Compound	Space group	System	Theory	V/N [Å³/atom]	expt.
KNa2Sb	#225	-	DFT-r2SCAN	28.7	-
Y4PtTe	#62	-	DFT-r2SCAN	26.9	-
magnesium molybdate	#2	spin-paired calculation	DFT-r2SCAN	10.9	MgMoO4 (C2/m): volume 13.23 Å³/atom (293 K, diffraction)
LaY7O12	#15	-	DFT-HSE06	15.2	-
Pd8Se	#139	-	DFT-r2SCAN	15.2	-
cubic BaZrO3	Pm-3m	-	r²SCAN+rVV10	14.8	volume 14.73 Å³/atom (diffraction)
Sc2ZrO5	#36	-	DFT-r2SCAN	13.5	-
Yb4OF6	P42/nmc	-	DFT-r2SCAN	14.9	-
Mg2Al2Se5	#164	-	r²SCAN+rVV10	23.1	-
Ca4LaTe5	I4/mmm	-	DFT-PBEsol	31.4	-
Hf2Zr3N4	#12	-	DFT-r2SCAN	13.2	-
Na5Nd4Ge4O16F	#82	-	r²SCAN+rVV10	13.6	-
eulytite-type bismuth germanate	-	-	DFT-r2SCAN	15.4	volume 15.34 Å³/atom (diffraction)
L10 PdZn	-	-	DFT-r2SCAN	13.9	volume 14.06 Å³/atom (diffraction)
ordered Mg0.2Zn0.8Te	#156	-	DFT-r2SCAN	29.6	-
Hf2Te3	#194	-	r²SCAN+rVV10	28.9	-
CaNi2Al	#194	-	DFT-r2SCAN	18.0	-
Co21Ge2B6	Fm-3m	-	DFT-r2SCAN	9.7	-
Cu5SnO4(BO3)2	P21/c	-	r²SCAN+U	10.3	-
YZrPt6	P4/mmm	-	DFT-r2SCAN	16.7	-
Ti4Re3Ni	#229	-	DFT-r2SCAN	14.6	-
Cu2SBr	#122	-	DFT-HSE06	20.8	-
SrZn4Ge2	Cmmm	-	DFT-r2SCAN	18.6	-
Mn2CuAl3	#65	spin-paired calculation	DFT-r2SCAN	12.3	-